{"formula": "NiPtSi2Ti2", "sg": "P2_1/m, #11", "xc": "DFT-PBEsol", "cell length a [Å]": 6.205, "lattice parameter b [Å]": 3.704, "unit cell dimension c [Å]": 7.133, "volumetric mass density [g cm⁻³]": 8.218, "mean distance to the closest neighbouring atom [Å]": 2.399, "β (conventional cell) [°]": 90.37}
{"formula": "AsBa2P2Pd4Sb", "sg": "I4mm, #107", "xc": "MACE-MPA-0 (machine-learned potential)", "enthalpy of formation [eV atom⁻¹]": -0.77}
{"formula": "scheelite-type PbWO4", "sg": "I41/a", "case": "(001) surface, 11.9 Å film", "xc": "DFT-PBEsol", "mean distance to the closest neighbouring atom [Å]": 1.917, "geometric slab thickness excluding atomic radii [Å]": 10.64, "shortest interatomic contact [Å]": 1.760}
{"formula": "(11-20)-oriented HfMoN2 surface", "sg": "P-6m2, #187", "case": "slab thickness = 7.4 Å", "xc": "PET-OMat-S (machine-learned potential)", "specific surface energy [J/m²]": 1.83}
{"formula": "(110)-oriented D03-ordered AlFe3 surface", "case": "slab thickness = 4.1 Å", "xc": "DFT-PBE", "DOS within ~0.2 eV of E_F [states/eV per atom]": 0.817, "spin polarization P close to the Fermi level [%]": -17.72, "largest on-site spin moment [μ_B]": 2.439}
{"formula": "SnGeSi", "sg": "P3m1", "case": "(11-20) surface, 6.2 Å film, hydrogen-capped", "xc": "optB86b-vdW", "E_vac − E_VBM [eV]": 4.77}
{"formula": "Cd2Hg2MgTe6Zn", "sg": "C2, #5", "xc": "DFT-r2SCAN", "enthalpy of formation [eV atom⁻¹]": -0.51}
{"formula": "AsBa4BiO12Sb2", "sg": "I4/mmm, #139", "xc": "PBE+D3(BJ)", "remark": "doubtful: it includes the strain energy of another functional's geometry", "excess enthalpy over a mechanical mixture of P4/mmm Ba2BiSbO6 and P4/mmm Ba2AsSbO6 [meV per atom]": -36.74}
{"formula": "(10-11)-oriented Bi-I surface", "case": "slab thickness = 7.6 Å", "xc": "DFT-PBE", "remark": "doubtful", "DOS within ~0.2 eV of E_F [states/eV per atom]": 0.184}
{"formula": "(111)-oriented simple cubic Ge surface", "sg": "Pm-3m, #221", "case": "slab thickness = 9.2 Å", "xc": "DFT-PBE", "DOS within ~0.2 eV of E_F [states/eV per atom]": 0.694}
{"formula": "Th2SiGe", "sg": "Pmc21", "case": "(010) surface, 11.7 Å film", "xc": "DFT-PBEsol", "specific surface energy [J/m²]": 1.57}
{"formula": "zinc blende MgTe", "case": "Se_Te defect, 1 out of 16", "xc": "HSE06@PBE", "calculated maximum gap around the Fermi energy [eV]": 3.016, "calculated energy of the lowest unoccupied state relative to the highest occupied state [eV]": 3.016, "experimental value": "undoped MgTe (F-43m): band gap 3.6 eV"}
{"formula": "(100)-oriented AgCa surface", "sg": "Cmcm, #63", "case": "slab thickness = 8.2 Å", "xc": "DFT-r2SCAN", "electron work function [eV]": 2.85}
{"formula": "(100)-oriented CdTe2Zn surface", "sg": "Pmn2_1, #31", "case": "slab thickness = 9.0 Å", "xc": "DFT-PBE", "E_vac − E_VBM [eV]": 5.40}
{"formula": "Ru2GaAl", "sg": "P4/mmm", "xc": "WC", "DOS within ~0.2 eV of E_F [states/eV per atom]": 0.848, "average electron speed at the Fermi level [10⁵ m/s]": 4.569}
{"formula": "(100)-oriented GeNi2Si surface", "sg": "Pmn2_1, #31", "case": "slab thickness = 5.1 Å", "xc": "DFT-PBE", "DOS within ~0.2 eV of E_F [states/eV per atom]": 0.485}
{"formula": "(10-11)-oriented C surface", "sg": "R-3, #148", "case": "3.9 Å thick hydrogen-passivated film", "xc": "DFT-PBE", "calculated E_g [eV]": 4.28, "experimental value": "bulk C (diamond): band gap 5.47 eV (near room temperature)"}
{"formula": "Hf2Zr2S3Se5", "sg": "P3m1", "case": "Cl substituting for Se (site 5 of 5), 6.67% Cl", "xc": "PBE+D3(BJ)", "cell length a [Å]": 3.671, "unit cell dimension c [Å]": 23.83, "average distance from the dopant site to its 3 nearest neighbors [Å]": 2.689, "relative variation of the volume per atom [%]": -0.530}
{"formula": "(001)-oriented fcc Al surface", "case": "slab thickness = 10.0 Å", "xc": "DFT-r2SCAN", "DOS within ~0.2 eV of E_F [states/eV per atom]": 0.443}
{"formula": "AlMg4Sb", "sg": "R-3m, #166", "xc": "DFT-PBE", "remark": "doubtful", "DOS within ~0.4 eV of E_F [states/eV per atom]": 0.212}
{"formula": "BaCaO8W2", "sg": "I-4, #82", "xc": "PET-OMat-S (machine-learned potential)", "mean atomic volume [Å3/atom]": 15.7}
{"formula": "As3Ga5InSb3", "sg": "P3m1, #156", "case": "Ge_Sb defect (site 2 of 3), 1 out of 9", "xc": "MACE-MPA-0 (machine-learned potential)", "substitution energy [eV]": 0.38}
{"formula": "Ga4AsPSb2", "sg": "Pm", "case": "neutral P interstitial, 32-atom cell, from the pure elements", "xc": "DFT (LDA)", "remark": "doubtful: it includes the strain energy of another functional's geometry", "ΔE_f [eV]": 1.74}
{"formula": "(110)-oriented AlGaNiPd surface", "sg": "P4mm, #99", "case": "slab thickness = 8.3 Å", "xc": "DFT-PBE", "electron work function [eV]": 4.57}